First-principles data

orthorhombic In2AlAs3 (Imm2, #44) | HSE03 | calculated electronic band gap 0.99 eV
orthorhombic NbTi3Si8 (Pmm2, #25) | GGA-PBE | calculated electronic band gap 0.00 eV
ZrW2HfSi4 (Pm) | AM05 | calculated electronic band gap 0.00 eV
YSc3InN5 (R3m), +0.75% shear strain between [1-100] and [0001] | AM05 | calculated electronic band gap 0.43 eV
4H-SiC (P63mc, #186), -1.5% (10-10) biaxial strain | GFN1-xTB (tight binding) | calculated electronic band gap 2.37 eV [measured: unstrained SiC (4H, P63mc): band gap = 3.26 eV (below 5 K)]
tetragonal CsPb2Cl5 (I4/mcm, #140), 3 GPa | GLLB-SC | calculated electronic band gap 5.89 eV [measured: CsPb2Cl5 (tetragonal layered, I4/mcm) at ambient pressure: optical gap = 4.27 eV (optical absorption)]
InGa3SeS3 (P3m1), -3% uniaxial strain along [0001], other dimensions held | r2SCAN0 | calculated electronic band gap 2.74 eV
argutite (GeO2), 12 GPa | HSE06@PBE | calculated electronic band gap 4.39 eV [measured: GeO2 (rutile, P42/mnm) at ambient pressure: band gap = 4.68 eV]